ordered Ta0.5Nb0.5P (space group Cm), (010) surface, d_slab = 8.4 Å
functional: PBE
E_vac − EF: 4.7 eV

Se (space group Pbam), (110) surface, d_slab = 10.9 Å
functional: PBEsol
E_vac − EF: 4.9 eV
experiment: Se (grey, P3121): work function 5.9 eV

BaGe4Rh4Sr (space group C2/m), (010) surface, d_slab = 4.2 Å
functional: PBE
E_vac − EF: 3.7 eV

Mo2Si6W (space group C222), (001) surface, d_slab = 19.7 Å
functional: r2SCAN
E_vac − EF: 4.1 eV

Al3NiPt (space group P3m1), (11-20) surface, d_slab = 4.2 Å
functional: PBE
E_vac − EF: 4.6 eV

rock-salt PbTe, (110) surface, d_slab = 7.0 Å
functional: PBE
E_vac − EF: 4.5 eV
experiment: PbTe (cubic, Fm-3m): work function 5 eV (298 K)

C5NbTa2V2 (space group Immm), (010) surface, d_slab = 8.8 Å
functional: rev-vdW-DF2
E_vac − EF: 4.2 eV

GeSb2Te4, neutral antimony vacancy (site 1 of 2) in a sheet, supercell size: 28 atoms
functional: PBE
remark: doubtful
E_vac − EF: 5.2 eV

hcp Cu (space group P6_3/mmc), (0001) surface, d_slab = 4.1 Å
functional: WC
remark: doubtful
E_vac − EF: 4.9 eV
experiment: Cu (Fm-3m): work function 4.5 eV (photoelectric)

Hf2Zr2S4Te3Se, sheet
functional: PBEsol
E_vac − EF: 5.1 eV

CoCuSi2, (010) film, about 11 Å thick (on the ordered crystal's own axes), with Li for the outermost Cu
functional: PBE
E_vac − EF: 2.5 eV

AgAl3, (11-20) film, thickness ≈ 10 Å, Hg substituted for the outermost Ag
functional: PBEsol
E_vac − EF: 4.3 eV

Co, (111) film, slab thickness of about 10 Å
functional: PBE
remark: doubtful: a missing or small moment may come from starting with too little spin, or none
E_vac − EF: 5.2 eV

Ge2Si4W3 (space group Fmm2), (010) surface, d_slab = 6.9 Å
functional: PBEsol
E_vac − EF: 4.5 eV

Mo2Nb (space group Fmmm), (010) surface, d_slab = 4.5 Å
functional: r2SCAN
E_vac − EF: 4.5 eV

O2Si, (110) film, thickness ≈ 9 Å, S substituted for the outermost O
functional: PBEsol
E_vac − EF: 4.0 eV

C2SbV (space group R3m), sheet, 4-layer slab
functional: PBE+D3(BJ)
remark: doubtful
E_vac − EF: 5.6 eV

Co2PtSi6 (space group Immm), (001) surface, d_slab = 22.8 Å
functional: PBE
E_vac − EF: 4.9 eV

Co2GaLiO4 (space group C2/m), (010) surface, d_slab = 5.7 Å
functional: PBEsol
E_vac − EF: 4.4 eV

2H-S2Ta, sheet, 1 ML
functional: r2SCAN
E_vac − EF: 6.0 eV
experiment: S2Ta (P63/mmc): work function 5.6 eV

SeSnTe, arsenic-for-selenium substitution in a sheet, 25% As substitution
functional: r2SCAN
remark: doubtful
E_vac − EF: 5.1 eV

Cu2N2Sr (space group P2/m), (110) surface, d_slab = 10.0 Å
functional: r2SCAN
E_vac − EF: 3.5 eV

MoNi2Pt2Ti (space group Cm), (010) surface, d_slab = 6.8 Å
functional: PBEsol
E_vac − EF: 4.5 eV

CuO (space group P42/mmc), (101) surface, 10.1 Å film
functional: PBEsol
E_vac − EF: 5.5 eV
experiment: CuO (tenorite, C2/c): work function 5.3 eV